ferroelectric LiNbO3, (0001) plane strained biaxially by -3% / DFT (LDA) (remark: without LO-TO splitting) / highest-frequency Γ mode without LO–TO splitting: 902 cm-1; vs measured: unstrained LiNbO3 (R-3): highest zone-centre phonon 738 cm⁻¹ (powder, Raman scattering)